SmCuSi in P63/mmc by r2SCAN meta-GGA => average volume per atom 20 A^3/atom; vs measured: volume = 19.39 Å³/atom (diffraction)